Computed values

Q: What does MACE-MPA-0 (machine-learned potential) give for CoPtNiSi6 [P3m1]?
A: The Hill shear modulus is 38.54 GPa, the Young's modulus (Voigt–Reuss–Hill average) is 107.1 GPa, the elastic stiffness c11 is 210.4 GPa, the elastic stiffness c12 is 126.9 GPa, the elastic stiffness c13 is 138.1 GPa and the elastic stiffness c33 is 236.8 GPa.

Q: What does PBEsol give for hexagonal W3HfC2 [P6_3/mmc] (+1% biaxial strain in the (0001) plane)?
A: The out-of-plane strain ε_⊥ for the (0001) orientation is -0.939 %.

Q: What does r²SCAN give for HfZr3O8 [C222] (-1.5% biaxial strain in the (100) plane) (remark: doubtful)?
A: The direction-averaged hole mass m_h (harmonic mean) is 1.507 m₀.

Task: estimate the LDA result for AgNiSbCl [R3m].
Answer: computed energy band gap 0.00 eV

Task: estimate the PBE+U result for cubic AgCr2O4 [Fd-3m].
Answer: net magnetization 0.71 μB/atom

Task: estimate the PET-OMat-S+D3(BJ) (machine-learned potential) result for monoclinic ordered Hf0.75Zr0.25Se2 [C2/m] (-2.4% biaxial strain in the (100) plane).
Answer: ΔE vs. the undeformed cell 12.07 meV atom⁻¹ and half-trace of the in-plane stress tensor (compression negative) -3.318 GPa

Q: What does PET-OMat-S (machine-learned potential) give for cubic barium stannate?
A: The mean atomic volume is 14.7 Å^3/atom.
When it is measured, the volume is 13.87 Å³/atom (diffraction).

Task: estimate the PET-OMat-S (machine-learned potential) result for orthorhombic VTiTa2C4 [Pmmm].
Answer: lowest optical phonon frequency at Γ (imaginary shown as negative) 117.5 cm^-1

Task: estimate the PBE result for gold (+4.5% biaxial strain in the (001) plane, other dimensions held).
Answer: average nearest-neighbor distance 3.005 Å, minimum first-shell distance around Au 3.005 Å and distance from Au to its farthest first-shell neighbor 3.071 Å

Q: What does r²SCAN give for hexagonal ordered W0.25Mo0.75N [P-6m2]?
A: The density of electronic states g(E) within roughly 0.2 eV on either side of the Fermi level is 0.327 states/eV per atom.

Q: What does PBE+D3(BJ) give for monoclinic AlGa2PAs2 [Pm] (+2% biaxial strain in the (001) plane, other dimensions held)?
A: The direction-averaged hole mass m_h (harmonic mean) is 0.141 m₀.

Q: What does MACE-MPA-0 (machine-learned potential) give for NiSiC [F-43m] (remark: without LO-TO splitting)?
A: The highest Γ-point phonon frequency is 349 cm^-1.

Task: estimate the SevenNet-l3i5 (machine-learned potential) result for tetragonal Al5In2P7 [I-4m2].
Answer: bulk modulus K 72 GPa

Q: What does r2SCAN0 give for tetragonal AlTlH4 [P4/mmm]?
A: The computed energy band gap is 1.58 eV.

Task: estimate the SevenNet-l3i5 (machine-learned potential) result for tetragonal hafnium disulfide [P4_2/nmc].
Answer: mean atomic volume 20.6 Å^3/atom

Q: What does Stillinger-Weber (force field) give for trigonal ordered ZnS0.75Se0.25 [P3m1]?
A: The mean atomic volume is 20.6 Å^3/atom.

Task: estimate the PBEsol result for cubic potassium calcium fluoride [Pm-3m].
Answer: computed lowest direct bandgap 6.370 eV
In the lab, KCaF3 (Pnma) shows a band gap of 10.86 eV.

Task: estimate the GFN1-xTB (tight binding) result for monoclinic ordered Ga0.75Al0.25N [Pm] (at 4 GPa).
Answer: mean atomic volume 12.3 Å^3/atom

Task: estimate the SevenNet-l3i5+D3(BJ) (machine-learned potential) result for orthorhombic HgZnMgTe3 [Imm2] (-1% biaxial strain in the (001) plane).
Answer: ΔE vs. the undeformed cell 0.716 meV atom⁻¹ and half-trace of the in-plane stress tensor (compression negative) -0.359 GPa

Task: estimate the PBEsol result for tetragonal Co3Cu [P4/mmm].
Answer: bulk modulus K 217 GPa

Task: estimate the PBEsol result for trigonal NbSiC2 [P3m1].
Answer: density of electronic states g(E) within roughly 0.4 eV on either side of the Fermi level 0.367 states/eV per atom

Task: estimate the PBEsol result for a sheet of CrGeTe3 (+2.4% biaxial strain in its plane).
Answer: average nearest-neighbor distance 2.604 Å, thickness between the outermost atoms 3.310 Å, minimum first-shell distance around Te 2.626 Å and distance from Te to its farthest first-shell neighbor 2.749 Å

Q: What does PBE give for monoclinic ScLuSi2O7 [C2]?
A: The electron band mass is 2.44 m₀.

Q: What does PBE give for orthorhombic Si2GeO6 [C222] (at 5 GPa) (remark: doubtful)?
A: The direction-averaged hole mass m_h (harmonic mean) is 2.747 m₀.